Y3Pd4 (R-3) (at 4 GPa) was studied in PET-OMAD-S (machine-learned potential), where its average volume per atom equals 19 Å^3/atom.

Within DFT-LDA, Li7Ag2N3 (#166) is found to have an average volume per atom of 11 Å^3/atom.

Within r²SCAN, Pb3Si (P-4m2) is found to have an average volume per atom of 36 Å^3/atom.

potassium chlorostannate (K2SnCl6) (#225) (-1.2% strain applied along the [110] axis) was studied in DFT-LDA, where its average volume per atom equals 25 Å^3/atom. Experiment gives unstrained K2SnCl6 (Fm-3m) a volume of 27.64 Å³/atom (diffraction).

Within revPBE, InVGe2 (R3m) is found to have an average volume per atom of 20 Å^3/atom.

1T-stannic selenide was studied in PET-MAD-S 1.6+D3(BJ) (machine-learned potential), where its average volume per atom equals 26 Å^3/atom. When SnSe2 (P-3m1) is measured, the volume is 25.73 Å³/atom (diffraction).

Within GGA-PBE, CaCdFe4O8 (#160) is found to have an average volume per atom of 12 Å^3/atom.

PdAg3Au2Sn2 (#6) was studied in GGA-PBE, where its average volume per atom equals 19 Å^3/atom.

Within PBEsol+D3, ordered AlAs0.25Sb0.75 (#38) is found to have an average volume per atom of 27 Å^3/atom.

Within PET-OMAD-S+D3(BJ) (machine-learned potential), In2Ga4P5As (Cm) (-2.4% uniaxial strain along [100]) is found to have an average volume per atom of 21 Å^3/atom.

In2SeS (R3m) was studied in optB88-vdW, where its average volume per atom equals 29 Å^3/atom.

Within MACE-MPA-0 (machine-learned potential), Ba2ScTaO6 (Pmm2) (-1.5% uniaxial strain along [100]) is found to have an average volume per atom of 14 Å^3/atom.

GeBi2SeTe3 (R3m) was studied in vdW-DF, where its average volume per atom equals 36 Å^3/atom.

Within r2SCAN+D4, CuHFCl (#160) (+2% biaxial strain parallel to (0001)) is found to have an average volume per atom of 17 Å^3/atom.

Within non-SCC DFTB (tight binding), α-quartz silicon(IV) oxide (-4.5% biaxial strain parallel to (0001)) is found to have an average volume per atom of 11 Å^3/atom. In the lab, unstrained SiO2 (P3121) shows a volume of 12.58 Å³/atom (diffraction).

Within GGA-PBEsol, Mg2ZrSiO6 (Pmm2) is found to have an average volume per atom of 12 Å^3/atom.